DFT results

Calculations on rhombohedral CaSnSe$_2$ (R$\bar{3}$m) with r2SCAN+rVV10 yield a magnetic moment of 0.0 μB/atom.
Calculations on tetragonal Ba$_3$Al$_2$O$_5$F$_2$ (I4/mmm) with AFQMC on the volume (with the RPA's size correction) yield a B$_0$ (AFQMC) of 96.8 GPa, an AFQMC equilibrium volume of 13.97 Å³ per atom and an AFQMC volume correction of -0.5 %.
With r²SCAN, we obtain for monoclinic Al$_4$SiO$_8$ (P2$_1$) a bulk modulus K of 174 GPa. Experiment gives Al4SiO8 (mullite, Pbam) a bulk modulus of 166.5 GPa (single crystal, 298 K, derived from single-crystal elastic constants, resonant ultrasound spectroscopy).
Calculations on tetragonal Li$_2$Sr$_2$Nb$_3$O$_{10}$ (I4/mmm) (u: 3.1, j: 0.0, double counting: following, bands: pbesol, kelvin: 600) with PBEsol+DMFT at 600 K with U = 3.1 eV and J = 0 eV yield a magnetic-ion contribution to the states at the poorer edge of the DMFT gap (0 if there is no gap or a wide band sets it) of 0.00 %.
Calculations on K2V3O8 (P4bm) with r2SCAN+U yield a formation energy of -2.5 eV per atom.
With r²SCAN, we obtain for the (111) surface of Li3Cu13 (Im-3m) a work function of 4.2 eV.
Calculations on orthorhombic La$_2$TiN$_3$ (Cmcm) with r²SCAN yield an atomic volume of 15 Å³ per atom.
Calculations on C36 Laves phase TiCo$_2$ with r²SCAN yield an atomic volume of 12 Å³ per atom. When TiCo2 (Fd-3m) is measured, the volume is 12.55 Å³/atom (diffraction).
Calculations on half-Heusler TiNiSn with the relaxation of a second structure type (r2SCAN) yield a DFT bandgap change ΔE$_g$ on going to the ZrBeSi-type phase of -0.54 eV and a ΔV/V$_0$ (original phase → ZrBeSi-type) of -7.5 %.
With the Bethe-Salpeter equation (on r2SCAN's bands), we obtain for perovskite KMgF$_3$ (Pm$\bar{3}$m) (gap: G0W0) a BSE binding energy of the lowest singlet exciton of 1.617 eV, a splitting between the lowest singlet and the lowest bright exciton of 0.000 meV, a splitting between the lowest singlet and the first non-dark singlet of 0.000 meV, a total oscillator strength per unit volume of the lowest-energy bright exciton of 15.82 per nm³, an oscillator strength f of the lowest-energy bright exciton, maximized over light polarization of 15.8 per nm³ and an E(S$_1$) − E(T$_1$) of 281.6 meV.
Calculations on half-Heusler TiNiSb(110) with r²SCAN yield a work function of 4.3 eV.
Calculations on dolomite CaMg(CO$_3$)$_2$ (R$\bar{3}$) with r²SCAN yield a magnetic moment of 0.0 μB/atom.